DFT results

Formula & Space group & System & Functional & Remark & Result & experiment \\
\hline
Sn3Ba & P6_3/mmc & - & DFT-r2SCAN & - & average volume per atom 32.3 Å³/atom & volume 30.93 Å³/atom (120 K, diffraction) \\
GeF2 & P212121 & - & rev-vdW-DF2 & - & average volume per atom 16.2 Å³/atom & volume 16.73 Å³/atom (diffraction) \\
BiB3S6 & P-6c2 & - & r2SCAN+rVV10 & - & net magnetic moment μ 0.00 μ_B/atom & - \\
ZrThBr8 & C2 & - & DFT-HSE06 & - & calculated band gap E_g 3.68 eV & - \\
BiSiBr5 & P2_1/m & - & r2SCAN+D4 & - & highest ²⁰⁹Bi NQR frequency 205.0 MHz & - \\
NbRbBr6 & I-4 & temperature: 600, doping: 21 & scattering in proportion to the density of states in r2SCAN with spin-orbit coupling & - & n-type Seebeck coefficient S (n = 10²¹ cm⁻³, T = 600 K, τ⁻¹ ∝ DOS) -140 μV/K; Seebeck coefficient α with DOS-proportional scattering at a p-type doping level of 10²¹ cm⁻³ and 600 K 118 μV/K & - \\
Ga2Mn2S5 & P-3m1 & - & DFT-r2SCAN & or more & highest hole effective mass in any crystal direction 50 m_0 & - \\
ScSI & Pmmn & - & DFT-r2SCAN & - & high-frequency dielectric constant ε_∞ (r2SCAN) 5.76 & - \\